Computed values

According to PET-OMat-S (machine-learned potential), RuPtGeSi (P21) has an arithmetic mean of the Voigt and Reuss shear moduli of 59.96 GPa and a Hill Young's modulus E<sub>H</sub> of 162.8 GPa.

According to LDA, ordered Sn<sub>0.25</sub>Si<sub>0.75</sub> (P3m1) (+3.6% uniaxial strain along [1-100]) has an E<sub>strained</sub> − E<sub>unstrained</sub> of 11.79 meV per atom and a uniaxial normal stress (compression negative) of 4.640 GPa.

At the PBEsol level, ordered Ta<sub>0.5</sub>Nb<sub>0.5</sub>B (P2<sub>1</sub>/m) (P21/m order with 40% unlike pairs) shows a mean density of states in a window of roughly ±0.4 eV centred on E<sub>F</sub> of 0.219 states/eV per atom and a ΔE vs. Amm2 order of 1.108 meV per atom.

According to PBEsol, Al<sub>2</sub>GaGeSr<sub>2</sub> (Pmm2) (+1.5% biaxial strain in the (100) plane, other dimensions held) has a mean density of states in a window of roughly ±0.2 eV centred on E<sub>F</sub> of 0.358 states/eV per atom, an E<sub>strained</sub> − E<sub>unstrained</sub> of 3.504 meV per atom and an average in-plane stress (tensile positive) of 1.586 GPa.

According to r²SCAN+rVV10, RbAu (Pm-3m) has a calculated band-gap energy of 0.4 eV.

At the r²SCAN level, 4H-zinc sulfide (P6<sub>3</sub>mc) shows a formation energy per atom of -1.0 eV atom⁻¹. When ZnS (zinc blende, F-43m) is measured, the formation enthalpy is -203 kJ/mol (298 K).

According to PBEsol, Ca4CCl4 (I4/mmm) (remark: doubtful) has a harmonic mean of the directional hole effective masses of 0.417 m₀.

At the PET-OMat-S (machine-learned potential) level, As<sub>2</sub>Hg<sub>2</sub>Sr (I4/mmm) (remark: without LO-TO splitting) shows a highest-frequency Γ mode without LO–TO splitting of 195 cm^-1.

According to PBE, copper diphosphide (P2<sub>1</sub>/c) (-0.5% biaxial strain in the (010) plane) has a V/N of 16 Å³ per atom. Experimentally, unstrained CuP2 (P21/c) has a volume of 16.14 Å³/atom (diffraction).

According to TPSS, ordered AgTa<sub>0.5</sub>Nb<sub>0.5</sub>O<sub>3</sub> (R3) has a harmonic mean of the directional hole effective masses of 1.734 m₀.

According to non-SCC DFTB (tight binding), 4H-silicon carbide (+1.5% biaxial strain in the (0001) plane, other dimensions held) has an E<sub>strained</sub> − E<sub>unstrained</sub> of 7.287 meV per atom and an average in-plane stress (tensile positive) of 6.870 GPa.

According to HSE06@PBE, Y2AlN3 (P-3m1) (at 8 GPa) has a calculated lowest direct bandgap of 2.554 eV.

According to PBE, ordered SnS<sub>1.25</sub>Se<sub>0.75</sub> (R3m) (-1.6% biaxial strain in the (0001) plane) has a calculated band-gap energy of 0.4 eV. Experimentally, unstrained SnS1.25Se0.75 (alloy, P-3m1) has an optical gap of 1.71 eV (300 K, piezoreflectance).

According to PBE, Al<sub>2</sub>CS (R-3m) (-1% uniaxial strain along [1-100]) has a mean strain normal to the load axis of 0.146 %.

According to PBE, S<sub>2</sub>Sc<sub>2</sub>Se<sub>2</sub>Zn (Cmm2) (remark: without LO-TO splitting) has a highest-frequency Γ mode without LO–TO splitting of 337 cm^-1.

According to PBE, Pr12Ni6Pb (#204) (remark: 4f levels left out) has a calculated band gap on the k-point mesh, which may exceed the true gap (0 if below 0.1 eV) of 0.00 eV.

At the MACE-MPA-0 (machine-learned potential) level, STe<sub>2</sub>Zn<sub>3</sub> (I-4m2) shows a V/N of 27 Å³ per atom.

At the PBE level, BiLi<sub>2</sub>O<sub>6</sub>Sb (P4/m) (at 9 GPa) (remark: doubtful: the gap is so narrow that the bands may be inverted) shows a harmonic mean of the directional hole effective masses of 1.624 m₀.

According to SCAN, N<sub>2</sub>NbTi (P4/mmm) (+0.8% uniaxial strain along [001]) has a calculated band-gap energy of 0.0 eV.

According to SevenNet-l3i5 (machine-learned potential), Al<sub>3</sub>Mo<sub>2</sub> (Fmmm) has a V/N of 16 Å³ per atom.

At the PBE level, rhombohedral LaFeO3 (R-3c) (spins alternating (0001) planes) (remark: doubtful) shows a ΔE relative to the FM-initialized calculation of -125.6 meV per Fe atom.

According to revPBE, SnGe (Imm2) has a mean density of states in a window of roughly ±0.2 eV centred on E<sub>F</sub> of 0.098 states/eV per atom.

According to PBEsol, IrO<sub>4</sub>Ru (Cmmm) (-2.25% biaxial strain in the (100) plane, other dimensions held) has a calculated band-gap energy of 0.0 eV.

At the revPBE level, GaInSb2 (P3m1) shows a V/N of 35 Å³ per atom.

According to PBE, ordered Mg<sub>0.75</sub>Zn<sub>0.25</sub>O (R-3m) has a formation energy per atom of -2.3 eV atom⁻¹.

At the r²SCAN level, AlSb (F-43m) shows a V/N of 29 Å³ per atom. Measurements on it find a volume of 28.86 Å³/atom (diffraction).

According to PBEsol, FeMnPtNi (Pmmm) (+2% biaxial strain in the (001) plane) has a longest Ni bond length in the first coordination shell of 2.633 Å and an ε<sub>⊥</sub> (normal to the (001) plane) of -2.039 %.

At the PBE level, ordered In<sub>0.75</sub>Ga<sub>0.25</sub>Te<sub>0.5</sub>Se<sub>0.5</sub> (F222) (-0.75% biaxial strain in the (010) plane) (remark: doubtful: the gap is so narrow that the bands may be crossed or inverted) shows a calculated band-gap energy of 0.0 eV.

According to MACE-MPA-0 (machine-learned potential), CuMgO2 (P-6m2) (P3m1 configuration, 50% heteroatomic pairs) has a V/N of 11 Å³ per atom.

According to PET-OMAD-S (machine-learned potential), zincblende cadmium telluride (+1% uniaxial strain along [001]) has a lowest q = 0 optical phonon frequency ν<sub>opt</sub> (minus sign if imaginary) of 142.5 cm^-1.

According to SCAN, L10 TiGa (P4/mmm) (+2.4% biaxial strain in the (001) plane) has a calculated band-gap energy of 0.0 eV.

According to LDA, CO<sub>8</sub>Si<sub>3</sub> (C2/m) has a harmonic mean of the directional hole effective masses of 1.438 m₀.